[EAM (force field)] Ni3Fe (R-3m), +1.5% biaxial strain in the (0001) plane: average volume per atom = 11.0 Å³/atom [experimental value: unstrained Ni3Fe (Pm-3m): volume 11.14 Å³/atom (diffraction)]
[LAK] CdBe4S4Te (R3m): density of states N(E) averaged over approximately E_F ± 0.2 eV = 0.105 states/eV per atom
[DFT (PBEsol)] VTiS4, freestanding sheet: magnetic moment = 0.03 Bohr magnetons per atom
[MACE-MPA-0 (machine-learned potential)] Hg6PbSe7 (R3m, #160): average volume per atom = 32.4 Å³/atom
[DFT (r2SCAN)] Ti2ZrHfO8 (C222, #21), uniaxial [010] strain of +3% (remark: doubtful): electron band mass = 0.89 mₑ
[DFT (LDA)] Au4NI (I-4m2): density of states N(E) averaged over approximately E_F ± 0.2 eV = 0.177 states/eV per atom
[SevenNet-l3i5 (machine-learned potential)] Al5P2As3 (R3m): G_H = 34.79 GPa, Young's modulus (Voigt–Reuss–Hill average) = 90.40 GPa, C11 = 131.7 GPa, C12 = 54.05 GPa, C13 = 42.31 GPa, C33 = 134.5 GPa
[DFT (r2SCAN)] Ruddlesden-Popper strontium orthostannate (I4/mmm, #139), -0.8% isotropic strain within the (110) plane: energy difference ΔE with respect to the unstrained lattice = 1.661 meV/atom, average in-plane stress (tensile positive) = -2.019 GPa
[MS2] AlMg10As (Amm2, #38): density of states N(E) averaged over approximately E_F ± 0.4 eV = 0.368 states/eV per atom
[PBE0@PBE] Sb4Se5S, sheet, +1.6% uniaxial strain in its plane, at right angles to a shortest lattice vector, other dimensions held: calculated energy band gap = 2.12 eV
[DFT (PBE)] YTiO3 (Pm-3m), on the lattice of YAlO3: density of states N(E) averaged over approximately E_F ± 0.2 eV = 0.323 states/eV per atom, highest spin moment of any atom = 0.000 Bohr magnetons [experimental value: YTiO3 (Pnma): ordered moment 0.753 μB (for Ti, the component along the 7.6 Å axis, at 2 K, by neutron diffraction, on a powder)]
[DFT (PBE)] WTi (Cmmm, #65), uniaxial [001] strain of +3.6%: average volume per atom = 16.4 Å³/atom
[hybrid DFT (HSE06)] half-Heusler ScAuSn (F-43m), +3% uniaxial strain along [001]: calculated E_g (direct) = 1.623 eV
[DFT (PBEsol)] Al2PCl (P3m1, #156): directionally averaged hole effective mass (harmonic mean) = 1.466 mₑ
[vdW-DF2] luzonite-type Ga3InN4: average volume per atom = 13.9 Å³/atom
[DFT (LDA)] AlScLuYO6 (R3, #146), at the lattice parameters of LuInScAlO6: calculated E_g (direct) = 4.429 eV
[DFT (PBEsol)] Si5C (P3m1): crystal density = 2.546 g/cm3, average nearest-neighbor distance = 2.125 Å, a = 3.571 Å, c-axis length = 9.004 Å, average distance from the Si site to its first coordination shell = 2.237 Å
[CHGNet 0.3.0 (machine-learned potential)] SnHfO4 (Pmn21, #31): average volume per atom = 12.7 Å³/atom
[PET-MAD-S 1.6 (machine-learned potential)] Ga2InAl5N2As6 (Pm, #6): G_H = 48.42 GPa, Young's modulus (Voigt–Reuss–Hill average) = 121.1 GPa, Poisson's ratio (Voigt–Reuss–Hill average) = 0.250, longitudinal wave velocity of the polycrystalline aggregate = 5.632 km s⁻¹, transverse elastic wave velocity in the polycrystal = 3.250 km s⁻¹, Debye temperature derived from elastic moduli = 398.3 K
[DFT (r2SCAN)] RuPO3, freestanding sheet (remark: doubtful): electron affinity χ = 4.92 eV
[DFT (PBEsol)] SiNbCN (R3m, #160): formation energy = -0.43 eV per atom
[PET-MAD-S 1.6 (machine-learned potential)] Ti3HfSi2Ge2 (Pm, #6): average volume per atom = 16.0 Å³/atom
[r2SCAN+rVV10] GaIn3Se3S (P3m1, #156), +2.4% isotropic strain within the (0001) plane: energy difference ΔE with respect to the unstrained lattice = 8.958 meV/atom, average in-plane stress (tensile positive) = 2.098 GPa
[DFT (LDA)] ReMoTe4 (P-6m2, #187), at p = 3 GPa: density of states N(E) averaged over approximately E_F ± 0.2 eV = 0.629 states/eV per atom
[PBE+D4] 3C-silicon carbide: average volume per atom = 10.3 Å³/atom [experimental value: volume 10.35 Å³/atom (diffraction)]
[DFT (PBE)] Fe4NbZr (P-3m1, #164): magnetic moment = 0.94 Bohr magnetons per atom
[DFT (PBE)] Cd2CaAs2 (P-3m1, #164), -1% isotropic strain within the (0001) plane: lowest zone-centre optic mode frequency (negative when imaginary) = 64.30 cm^-1
[PET-OMat-S (machine-learned potential)] Ag5PdSn2 (Pmm2): lowest zone-centre optic mode frequency (negative when imaginary) = 27.22 cm^-1
[DFT (PBEsol)] Co3GdB2 (P6/mmm, #191), uniaxial [0001] strain of +3%: a = 4.926 Å, c-axis length = 3.054 Å, crystal density = 9.203 g/cm3, average nearest-neighbor distance = 2.213 Å, distance from boron to the closest atom in its first coordination shell = 2.087 Å, largest B–ligand distance in the first coordination shell = 2.087 Å [experimental value: unstrained Co3GdB2 (P6/mmm): a = 5.066, c = 3.022 Å (polycrystal, X-ray diffraction)]
[DFT (PBE)] InTlNa2 (F-43m, #216): bulk elastic modulus = 20 GPa
[MACE-MPA-0 (machine-learned potential)] Ba6CN2Te (P-6m2, #187): lowest zone-centre optic mode frequency (negative when imaginary) = -203.2 cm^-1
[DFT (PBEsol)] NiZrH2 (Cmmm, #65): density of states N(E) averaged over approximately E_F ± 0.2 eV = 0.452 states/eV per atom